{"compound": "CaGeO3", "space_group": "C2/c, no. 15", "method": "r2SCAN meta-GGA", "volume [Å3/atom]": 14.1, "experiment": "CaGeO3 (Pnma): volume = 10.32 Å³/atom (diffraction)"}
{"compound": "HfRhCuSn", "space_group": "F-43m", "method": "r2SCAN meta-GGA", "volume [Å3/atom]": 16.5}
{"compound": "TcP2O7", "space_group": "P21, no. 4", "method": "r2SCAN meta-GGA", "volume [Å3/atom]": 13.2}
{"compound": "strontium rhodium phosphide SrRh5P2", "space_group": "Immm, no. 71", "method": "r2SCAN meta-GGA", "volume [Å3/atom]": 15.8}